DFT results

Formula; Space group; System; Functional; Remark; Result; experiment
In2AlAs2Sb; Imm2; (100) surface, 6.4 Å film; DFT (LDA); -; ionisation energy 5.04 eV; -
Sc2Se2Te; I-4m2; (100) surface, 4.1 Å film; DFT (PBEsol); -; CBM depth below vacuum 4.45 eV; -
SnSSe; P63mc; sheet, 4 layers; HSE06@PBE; -; calculated band-gap energy 1.07 eV; SnSSe (alloy, P-3m1): band gap 1.59 eV (nanostructure, diffuse reflectance)
(11-20) CoRh surface; P-6m2; 6.5 Å film; DFT (PBEsol); -; WF 4.53 eV; -
C2CrTi; R-3m; -; DFT (PBEsol); -; formation enthalpy -0.44 eV/atom; -
LaScBiAlO6; R3; -; AM05; -; volume 13.1 Å^3/atom; -
S2Se2SnZr; Pm; two-dimensional structure, 2 layers; PBE+D3(BJ); doubtful; WF 5.98 eV; -
(1 0 0) C6MoSi2Ti3 surface; C2; 14.5 Å film; PET-MAD-S 1.6 (machine-learned potential); -; surface energy 1.79 J m⁻²; -